First-principles data

r2SCAN gives Mo4Ta (space group I4/m, tetragonal) a unit-cell parameter a of 7.105 angstrom, a unit cell dimension c of 3.178 angstrom, a ρ_calc of 11.69 g cm⁻³, an average distance from each atom to its closest neighbor of 2.739 angstrom, a shortest Mo nearest-neighbour distance of 2.731 angstrom and a d_max from Mo to its first coordination shell of 2.773 angstrom. r2SCAN predicts that BaCu3O4 (space group Cmmm) has a unit-cell parameter a of 5.508 angstrom, a unit-cell edge length b of 10.97 angstrom, a unit cell dimension c of 3.954 angstrom, a ρ_calc of 5.447 g cm⁻³, an average distance from each atom to its closest neighbor of 2.029 angstrom and a shortest Cu nearest-neighbour distance of 1.914 angstrom. Measurements on it find a = 5.5, b = 10.98 Å (X-ray diffraction, on the paper's own axes). PBEsol predicts that Al2GaN3 (space group I-4m2, tetragonal) (-2% biaxial strain in the (001) plane) has a unit-cell parameter a of 3.065 angstrom, a unit cell dimension c of 13.50 angstrom, a ρ_calc of 4.340 g cm⁻³, an average distance from each atom to its closest neighbor of 1.892 angstrom, a shortest Ga nearest-neighbour distance of 1.933 angstrom and a d_max from Ga to its first coordination shell of 1.933 angstrom. r2SCAN gives Au2Rb2SSe3 (space group Amm2, orthorhombic) a unit-cell parameter a of 3.675 angstrom, a unit-cell edge length b of 11.17 angstrom, a unit cell dimension c of 11.38 angstrom, a ρ_calc of 5.925 g cm⁻³ and an average distance from each atom to its closest neighbor of 2.712 angstrom. r2SCAN gives FeW3 (space group R-3m, rhombohedral) a unit-cell parameter a of 4.395 angstrom, a unit cell dimension c of 10.72 angstrom, a ρ_calc of 16.87 g cm⁻³ and an average distance from each atom to its closest neighbor of 2.675 angstrom. r2SCAN gives CoCuPd8 (space group Cmmm, orthorhombic) (at 6 GPa) a unit-cell parameter a of 3.874 angstrom, a unit-cell edge length b of 18.50 angstrom, a unit cell dimension c of 3.875 angstrom, a ρ_calc of 11.65 g cm⁻³, an average distance from each atom to its closest neighbor of 2.637 angstrom and a shortest Pd nearest-neighbour distance of 2.569 angstrom. r2SCAN predicts that Mo2V3 (space group R-3m, rhombohedral) (-2.25% uniaxial strain along [0001]) has a unit-cell parameter a of 4.280 angstrom, a unit cell dimension c of 13.30 angstrom, a ρ_calc of 8.142 g cm⁻³, an average distance from each atom to its closest neighbor of 2.611 angstrom, a shortest Mo nearest-neighbour distance of 2.606 angstrom and a d_max from Mo to its first coordination shell of 2.646 angstrom. r2SCAN predicts that AlAu3Zn2 (space group Cmmm, orthorhombic) (at 10 GPa) has a unit-cell parameter a of 4.396 angstrom, a unit-cell edge length b of 13.18 angstrom, a unit cell dimension c of 3.062 angstrom, a ρ_calc of 14.01 g cm⁻³, an average distance from each atom to its closest neighbor of 2.661 angstrom and a shortest Au nearest-neighbour distance of 2.642 angstrom. PBEsol predicts that Mo2N4NbRu (space group P3m1, trigonal) has a unit-cell parameter a of 2.873 angstrom, a unit cell dimension c of 11.20 angstrom, a ρ_calc of 9.166 g cm⁻³ and an average distance from each atom to its closest neighbor of 2.125 angstrom. r2SCAN gives Ca2NiRh3 (space group R-3m, rhombohedral) (-2% uniaxial strain along [1-100]) a unit-cell parameter a of 5.241 angstrom, a unit cell dimension c of 12.53 angstrom, a ρ_calc of 7.379 g cm⁻³, an average distance from each atom to its closest neighbor of 2.722 angstrom, a shortest Rh nearest-neighbour distance of 2.578 angstrom and a d_max from Rh to its first coordination shell of 2.677 angstrom. r2SCAN gives HfHgS2 (space group R-3m, rhombohedral) a unit-cell parameter a of 3.615 angstrom, a unit cell dimension c of 29.59 angstrom, a ρ_calc of 6.593 g cm⁻³ and an average distance from each atom to its closest neighbor of 2.775 angstrom. r2SCAN predicts that rock-salt ScP (space group Fm-3m) has a unit-cell parameter a of 5.318 angstrom, a ρ_calc of 3.353 g cm⁻³ and an average distance from each atom to its closest neighbor of 2.659 angstrom. In the lab, ScP (Fm-3m) shows a = 5.309 Å (NaCl type, 298 K) and a density of 3.364 g/cm³ (X-ray). r2SCAN gives SrCuGe (space group I41md) a unit-cell parameter a of 4.340 angstrom, a unit cell dimension c of 14.59 angstrom, a ρ_calc of 5.408 g cm⁻³ and an average distance from each atom to its closest neighbor of 2.715 angstrom. r2SCAN predicts that Br3ClCsCu2Tl (space group P1, triclinic) has a unit-cell parameter a of 6.750 angstrom, a unit-cell edge length b of 7.046 angstrom, a unit cell dimension c of 7.179 angstrom, a ρ_calc of 4.500 g cm⁻³, an average distance from each atom to its closest neighbor of 2.475 angstrom and a shortest Cl nearest-neighbour distance of 2.124 angstrom. r2SCAN predicts that S3SeSn2 (space group R-3m, rhombohedral) (-2.4% biaxial strain in the (0001) plane) has a unit-cell parameter a of 7.344 angstrom, a unit cell dimension c of 18.21 angstrom, a ρ_calc of 4.832 g cm⁻³, an average distance from each atom to its closest neighbor of 2.588 angstrom, a shortest Sn nearest-neighbour distance of 2.571 angstrom and a d_max from Sn to its first coordination shell of 2.670 angstrom. r2SCAN predicts that tetragonal barium dioxide (space group I4/mmm, tetragonal) has a unit-cell parameter a of 3.810 angstrom, a unit cell dimension c of 6.857 angstrom, a ρ_calc of 5.648 g cm⁻³, an average distance from each atom to its closest neighbor of 1.883 angstrom, a shortest O nearest-neighbour distance of 1.480 angstrom and a d_max from O to its first coordination shell of 1.480 angstrom. When BaO2 (I4/mmm) is measured, a = 5.351 Å (tetragonal) and the density is 5.43 g/cm³ (tetragonal). r2SCAN gives PRuSr (space group P4/nmm, tetragonal) (-2.4% biaxial strain in the (001) plane) a unit-cell parameter a of 3.923 angstrom, a unit cell dimension c of 9.256 angstrom, a ρ_calc of 5.121 g cm⁻³, an average distance from each atom to its closest neighbor of 2.599 angstrom, a shortest P nearest-neighbour distance of 2.310 angstrom and a d_max from P to its first coordination shell of 2.310 angstrom. r2SCAN predicts that In6Ni (space group P4/mmm, tetragonal) has a unit-cell parameter a of 4.422 angstrom, a unit cell dimension c of 8.388 angstrom, a ρ_calc of 7.568 g cm⁻³ and an average distance from each atom to its closest neighbor of 2.817 angstrom. r2SCAN gives NbPd2Al (space group P4/mmm) (at 2 GPa) a unit-cell parameter a of 2.853 angstrom, a unit cell dimension c of 7.335 angstrom, a ρ_calc of 9.254 g cm⁻³, an average distance from each atom to its closest neighbor of 2.645 angstrom, a shortest Al nearest-neighbour distance of 2.576 angstrom and a d_max from Al to its first coordination shell of 2.853 angstrom. r2SCAN gives Ca3Se2Te (space group P-3m1, trigonal) a unit-cell parameter a of 4.303 angstrom, a unit cell dimension c of 10.57 angstrom, a ρ_calc of 3.973 g cm⁻³, an average distance from each atom to its closest neighbor of 3.024 angstrom, a shortest Ca nearest-neighbour distance of 3.000 angstrom and a d_max from Ca to its first coordination shell of 3.139 angstrom. HSE06 gives AlB2P2Sb (space group P3m1, trigonal) a unit-cell parameter a of 6.219 angstrom, a unit-cell edge length b of 3.590 angstrom, a unit cell dimension c of 8.952 angstrom, a ρ_calc of 3.860 g cm⁻³, an average distance from each atom to its closest neighbor of 2.123 angstrom and a mean nearest-neighbour (NN) separation for phosphorus of 2.060 angstrom. r2SCAN predicts that AlB2N3 (space group Cmc2_1, orthorhombic) (+3% biaxial strain in the (001) plane) has a unit-cell parameter a of 2.805 angstrom, a unit-cell edge length b of 15.05 angstrom, a unit cell dimension c of 4.290 angstrom, a ρ_calc of 3.324 g cm⁻³, an average distance from each atom to its closest neighbor of 1.629 angstrom and a shortest B nearest-neighbour distance of 1.565 angstrom. HSE06 gives ilmenite nickel titanium trioxide (space group R-3, rhombohedral) (remark: not the ground state) a unit-cell parameter a of 5.023 angstrom, a unit cell dimension c of 13.79 angstrom, a ρ_calc of 5.113 g cm⁻³, an average distance from each atom to its closest neighbor of 1.896 angstrom and a Ti–neighbour distance averaged over the 6 closest atoms of 1.973 angstrom. In the lab, it shows a = 5.031, c = 13.788 Å (ilmenite, 298 K) and a density of 5 g/cm³ (hexagonal, 298 K). r2SCAN gives InGaAlP3 (space group Imm2) a unit-cell parameter a of 3.958 angstrom, a unit-cell edge length b of 3.965 angstrom, a unit cell dimension c of 16.88 angstrom, a ρ_calc of 3.817 g cm⁻³ and an average distance from each atom to its closest neighbor of 2.404 angstrom.